When Al$_{3}$PAs$_{2}$ in P3m1 is calculated with GGA-PBE, the energy of formation is -0.53 eV per atom.
We ran r²SCAN+rVV10 on Ge2Bi4Se3Te5 in R3m (remark: doubtful: it includes the strain energy of another functional's geometry) and found that its energy of formation is -0.23 eV per atom.
We ran r²SCAN on Ba$_{2}$SrMn$_{3}$O$_{9}$ in P6$_{3}$/mmc and found that its largest spin moment on one atom is 2.770 μB.
We ran GGA-PBE on CaFe$_{4}$Sb$_{12}$ skutterudite and found that its volume is 22.9 Å³ per atom.
We ran r²SCAN on GaBP2 in P-4m2 and found that its energy of formation is -0.27 eV per atom.
When AuGaI4 in C2/m (at 3 GPa) is calculated with PBE+D3, the calculated band gap is 0.26 eV.
We ran GGA-PBE on YNb$_{3}$C$_{3}$ in P-6m2 (+1.5% equibiaxial strain in (0001)) and found that its strain normal to the (0001) plane is -2.165 %.
When B2 MnPd in Pm-3m is calculated with r²SCAN, the volume is 15.0 Å³ per atom. In experiments on it, the volume is 15.63 Å³/atom (diffraction).